{"formula": "chalcopyrite silver aluminium selenide", "xc": "mTASK", "theoretical minimum direct band gap [eV]": 3.040, "expt.": "band gap 2.55 eV"}
{"formula": "ordered PdSe1.75S0.25", "sg": "P3m1", "xc": "r2SCAN+rVV10", "remark": "doubtful: it includes the strain energy of another functional's geometry", "ΔE_mix vs. P-3m1 PdSe2 and P-3m1 PdS2 [meV/atom]": 2.162}
{"formula": "LuNi2Si2", "sg": "I4/mmm", "xc": "DFT (PBEsol)", "V/N [Å3/atom]": 14}
{"formula": "GaIn4P2As3", "sg": "Imm2", "case": "ε_biax = +3% in the (001) plane, all other strains zero", "xc": "SevenNet-l3i5+D3(BJ) (machine-learned potential)", "softest optical mode frequency at q = 0 (negative if unstable) [cm-1]": 46.85}
{"formula": "CrMoSi4C6", "sg": "P3m1", "xc": "MACE-MPA-0 (machine-learned potential)", "stiffness matrix element C44 [GPa]": 69.39, "Poisson's ratio (Hill)": 0.261, "polycrystalline longitudinal sound velocity [km s⁻¹]": 8.317, "transverse wave speed cT in a polycrystalline solid [km s⁻¹]": 4.727, "θD from elastic constants [K]": 703.7}
{"formula": "BaCaBi2O4I2", "sg": "Amm2", "case": "biaxial ε∥ = +1%, (001) plane", "xc": "DFT (r2SCAN)", "softest optical mode frequency at q = 0 (negative if unstable) [cm-1]": 43.67, "direction-averaged optical dielectric constant": 4.543, "n∞ (orientational average)": 2.131}
{"formula": "BiSbGeO5", "sg": "Cm", "xc": "MACE-MPA-0 (machine-learned potential)", "compression modulus [GPa]": 46}
{"formula": "La4N3", "sg": "I4/mmm", "xc": "r2SCAN+SOC", "E_form [eV per atom]": -1.3}